Computed values

Al6Ca4O16W [I-43m, no. 217] by vdW-DF3-opt2 => energy of formation -3.11 eV per atom
In2S5Zn2 [R3m, no. 160] by revTPSS => energy of formation -0.57 eV per atom
Na3Li(SO4)2·6H2O [R3c, no. 161] by PBE0 => energy of formation -1.43 eV per atom
NiSO4 [Cmcm] by AM05 => spin moment of Ni 1.54 μB [experiment: ordered moment 2.1 μB (CrVO4 type, for Ni, neutron diffraction)]
Na2MnGe2Se6 [I4/mcm] by revPBE+D3 (remark: D3 may have made this false) => energy of formation -0.61 eV per atom
rock-salt AgF [Fm-3m] by GGA-PBEsol => energy of formation -0.83 eV per atom [experiment: formation enthalpy -48.5 kcal/mol (NaCl type, 298 K)]
Cu3SbSe4 [I-42m, no. 121] by PBE0 => volume 22.9 Å³ per atom [experiment: volume 22.59 Å³/atom (diffraction)]
CuHgO6Se2 [P2_1/c, no. 14] by r2SCAN+D3 => lattice constant a 7.547 Å, lattice constant b 10.326 Å, lattice constant c 7.432 Å, cell angle β 94.46 degrees
Bi2ZnB2O7 (bismuth zinc oxyborate) [Pba2, no. 32] by RPBE => volume 13.1 Å³ per atom [experiment: volume 12.13 Å³/atom (293 K, diffraction)]
CrF2 [P21/c] by BEEF-vdW => volume 14.2 Å³ per atom [experiment: volume 12.96 Å³/atom (diffraction)]
rutile zinc fluoride [P4_2/mnm, no. 136] by PBE+D3 => volume 12.0 Å³ per atom [experiment: volume 11.56 Å³/atom (293 K, diffraction)]
diamond (carbon) by vdW-DF2 (remark: without LO-TO splitting) => top optical phonon 1259 cm⁻¹ [experiment: highest zone-centre phonon 1332 cm⁻¹ (diamond, single crystal, T2g, Raman)]
Ca2InNbO6 [P21/c] by HSE06+D3 => volume 12.1 Å³ per atom [experiment: volume 12.52 Å³/atom (diffraction)]
NaCl-type sodium hydride by r2SCANh => lattice constant a 4.794 Å [experiment: a = 4.89 Å (rock salt)]
AlNiY [P-62m, no. 189] by rVV10 => volume 18.4 Å³ per atom
α-selenium dioxide by revPBE => lattice constant a 9.424 Å, lattice constant c 5.312 Å [experiment: a = 8.35, c = 5.08 Å (selenolite, 299 K, X-ray diffraction)]
rock-salt PbTe [Fm-3m], on the r2SCAN+rVV10 structure by G0W0 from r2SCAN => calculated least direct gap 1.24 eV [experiment: smallest direct gap 0.32 eV (rocksalt, 300 K, direct)]
wurtzite beryllium oxide by HSEsol => elastic constant C33 512 GPa, elastic constant C44 150 GPa, elastic constant C66 169 GPa [experiment: C33 491.6 GPa (bromellite, single crystal), C44 147.7 GPa (wurtzite, 298 K, ultrasonic), C66 152 GPa (single crystal)]
BaO5Tm2Zn [Pnma, no. 62] by GGA-PBEsol (remark: 4f levels left out) => calculated least direct gap 3.09 eV
SSeZr [P3m1, no. 156] by optB86b-vdW => volume 23.8 Å³ per atom
ZnCr2O4 (zinc chromite) [Fd-3m, no. 227] by GGA-PBE => lattice constant a 8.381 Å [experiment: a = 8.32 Å (spinel)]
Hf2SnC MAX phase [P63/mmc] by AM05 => lattice constant a 3.301 Å, lattice constant c 14.337 Å [experiment: a = 3.32, c = 14.39 Å (211 MAX phase)]
cadmium tin phosphide chalcopyrite, using the r2SCAN-rVV10 relaxed structure by CAM-B3LYP => calculated least direct gap 3.50 eV [experiment: band gap 1.23 eV (77 K, direct, A transition, photoluminescence)]
L21 AlHfNi2 by PET-OMATPES (a learned potential that was trained on r2SCAN), at its own relaxed structure and not DFT's => energy of formation -0.64 eV per atom [experiment: formation enthalpy -232.8 kJ/mol, or -0.6032 eV/atom (high-temperature direct synthesis calorimetry)]